Calculated properties

trigonal tellurium in #152 was studied in r²SCAN+D4 (remark: without LO-TO splitting), where its ω_max(Γ) equals 139 1/cm. As measured, it has a highest zone-centre phonon of 141 cm⁻¹ (Raman at room temperature).